Computed values

BaSrRhH₅ (Imm2), -1.2% [100] uniaxial strain by HSE -> unit-cell edge length a 5.312 Å, cell parameter along the b axis 5.630 Å, c-axis length 7.964 Å, mass density 4.642 g/cm³, mean distance to the closest neighbouring atom 1.953 Å, shortest Rh nearest-neighbour distance 1.678 Å
Hf2InC MAX phase (P63/mmc) by r²SCAN -> unit-cell edge length a 3.310 Å, c-axis length 14.78 Å, mass density 11.46 g/cm³, mean distance to the closest neighbouring atom 2.481 Å; vs expt.: a = 3.31 Å (powder, X-ray diffraction), density 11.57 g/cm³ (theoretical density from lattice parameters)
HfWMn4 (F-43m), +3% uniaxial strain along [111] by r²SCAN -> unit-cell edge length a 6.790 Å, mass density 12.37 g/cm³, mean distance to the closest neighbouring atom 2.511 Å, shortest Hf nearest-neighbour distance 2.774 Å, first-shell Hf bond distance (max.) 2.980 Å, mean lateral strain ε_lat -0.942 %
MgGeAs2 (I-42d), at 1 GPa by HSE -> unit-cell edge length a 5.928 Å, c-axis length 11.03 Å, mass density 4.229 g/cm³, mean distance to the closest neighbouring atom 2.468 Å, shortest As nearest-neighbour distance 2.424 Å, first-shell As bond distance (max.) 2.599 Å